| crystal | symmetry | case | theory | remark | result | experiment |
|---|---|---|---|---|---|---|
| Ga2PAs | Pmn21 | +2% equibiaxial strain in (001), other strain components zero | PBEsol | without LO-TO splitting | highest phonon wavenumber at q = 0 (without LO–TO splitting) 346 cm^-1 | - |
| Li3AlAs2Mo2O14 | P-1 | uniaxial [001] strain of +1.2% | PBE0@PBE | - | calculated bandgap energy 5.46 eV | - |
| TaVMoSi6 | P2 | +2.4% biaxial strain in the (001) plane | r2SCAN | - | density of electronic states g(E) within roughly 0.2 eV on either side of the Fermi level 0.419 states/eV per atom | - |
| Mg4AlNbO8 | I-4 | strained +1.12% in shear between [001] and [100] | HSE06@PBE | - | calculated bandgap energy 5.16 eV | - |
| CaCuOTe | Pmmm | - | MACE-MPA-0 (machine-learned potential) | - | softest optical mode frequency at q = 0 (negative if unstable) -177.4 cm^-1 | - |
| ε-FeSi | P213 | - | PBEsol | - | crystallographic density Dx 6.444 g/cm³; average nearest-neighbor distance 2.269 Å; length of lattice vector a 4.423 Å; ⟨d⟩ from the Fe site to its 13 NNs 2.530 Å | density 6.1 g/cm³ (cubic, 298 K), a = 4.476 Å (FeSi type (B20)) |
| SrO2 | I4/mmm | - | PBE+D3(BJ) | - | calculated bandgap energy 2.98 eV | - |
| LaNbO4 | P-4m2 | - | revPBE | - | calculated bandgap energy 1.32 eV | LaNbO4 (monoclinic fergusonite, C2/c): band gap 4.35 eV (powder, UV-vis diffuse reflectance) |
| MnCoF4 | Cmmm | uniaxial [100] strain of +0.8% | PBEsol | - | magnetic moment per atom 0.33 μB/atom | - |
| Al2NP | P-3m1 | - | rVV10 | - | softest optical mode frequency at q = 0 (negative if unstable) -25.95 cm^-1 | - |
| La2YAlO6 | R-3 | - | SevenNet-l3i5 (machine-learned potential) | - | formation energy per atom -3.32 eV per atom | - |
| MgZn5O6 | Cm | +2.4% uniaxial strain along [001] | PBE | - | harmonic mean of the directional hole effective masses 0.565 mₑ; strain energy Es 2.293 meV atom⁻¹; uniaxial stress (tension positive) 2.628 GPa | - |